K2MgH3F (space group Immm) (P = 6 GPa) was studied in DD-PBE0, where its calculated E_g equals 6.6 eV.
Measurements on unstrained NbAs2 (C2/m) find a band gap of 0 eV (a metal, no gap). niobium diarsenide (space group C2/m) ((100) plane strained biaxially by +1.5%) was studied in N12, where its calculated E_g equals 0.0 eV.
Within HSE06, LaCoH6 (space group R-3m) ((0001) plane strained biaxially by -1.5%) is found to have a calculated E_g of 3.1 eV.
Experiment gives AlP (F-43m) at ambient pressure a band gap of 2.45 eV (300 K, indirect absorption edge). wurtzite aluminum phosphide (space group P6_3mc) (P = 0.5 GPa) was studied in PBEsol+D3(BJ), where its calculated E_g equals 1.8 eV.
Y2ZnGa3 (space group P3m1) was studied in HSE06, where its calculated E_g equals 0.0 eV.
Within PBEsol, TaV2N (space group C2/m) is found to have a calculated E_g of 0.0 eV.
AlPbO3 (space group P-31m) was studied in DD-PBE0+SOC, where its calculated E_g equals 1.0 eV.
Within HSE06, CaCd2O3 (space group P-3m1) is found to have a calculated E_g of 2.1 eV.
Within DD-r²SCANH, Cd2Ge2AsP3 (space group C2) (uniaxially strained by -1% along [100]) is found to have a calculated E_g of 1.4 eV.
Measurements on unstrained SrCuO2 (Cmcm) find a band gap of 1.42 eV (single crystal, 300 K, polarized absorption). Within r²SCAN+SOC, orthorhombic SrCuO2 ((010) plane strained biaxially by -2%) (remark: doubtful: a missing or small moment may come from starting with too little spin, or none) is found to have a calculated E_g of 0.0 eV.
Within mBJ, NaRb2TlF6 (space group R-3) ((0001) biaxial strain, ε_∥ = -2.25%, ε_⊥ = 0) is found to have a calculated E_g of 6.0 eV.
Au3AgNi2 (space group P4/mmm) was studied in r²SCAN, where its calculated E_g equals 0.0 eV.
Within PBEsol, Cs2KMoBrF5 (space group I4mm) is found to have a calculated E_g of 1.6 eV.
NbV5 (space group C2/m) was studied in PBEsol, where its calculated E_g equals 0.0 eV.
sodium ozonide (space group P2_1) was studied in HISS (remark: doubtful: it relaxed to a cell whose proportions differ from the given one's by over 8%), where its calculated E_g equals 0.0 eV.
Sr2MoWO6 (space group P-1) was studied in PBEsol+SOC, where its calculated E_g equals 0.0 eV.
PdZnF6 (space group R-3) was studied in TASK, where its calculated E_g equals 2.2 eV.
AuCoO2 (space group P6_3/mmc) was studied in TPSSh, where its calculated E_g equals 1.1 eV.
strontium pyrophosphate (space group C2/m) (shear strain of +2.25% between the [001] and [010] directions) was studied in HSE06, where its calculated E_g equals 6.7 eV.
KMgPCl6 (space group P312) (+1.2% biaxial strain in the (10-10) plane) was studied in vdW-DF3-opt1, where its calculated E_g equals 3.1 eV.
InGa4PAs4 (space group R3m) was studied in HSE06, where its calculated E_g equals 0.9 eV.
Zn4SSe2Te (space group Pmm2) was studied in HSE06, where its calculated E_g equals 2.0 eV.
As measured, Pb (phase not stated) has a band gap of 0 eV (a metal, no gap). Within AM05+SOC, hcp Pb (space group P63/mmc) is found to have a calculated E_g of 0.0 eV.
Nb2CSb MAX phase was studied in HSE06, where its calculated E_g equals 0.0 eV.
Within HSE06+D3(BJ), TaMoS3Te (space group P3m1) is found to have a calculated E_g of 0.0 eV.
SbN9 (space group R-3) (P = 4 GPa) was studied in HSE06+D3(BJ), where its calculated E_g equals 3.3 eV.
Within LAK, BaIrPdO6 (space group P312) ((0001) plane strained biaxially by -0.8%) is found to have a calculated E_g of 0.7 eV.
CaCuGeH (space group P4/nmm) was studied in HSE06, where its calculated E_g equals 0.0 eV.
Within r²SCAN+rVV10, Zn5NiO6 (space group C2/m) (shear strain of +4.5% between the [100] and [010] directions) is found to have a calculated E_g of 1.4 eV.
Ca3PbF8 (space group Pm-3m) ((001) plane strained biaxially by +0.8%) was studied in HSE06, where its calculated E_g equals 6.4 eV.
Within LDA, LiLuNiSn (space group F-43m) is found to have a calculated E_g of 0.5 eV.
When Sn (Fd-3m) is measured, the band gap is 0 eV (at an unstated temperature). Within HSE06, tin (space group Cmce) is found to have a calculated E_g of 0.0 eV.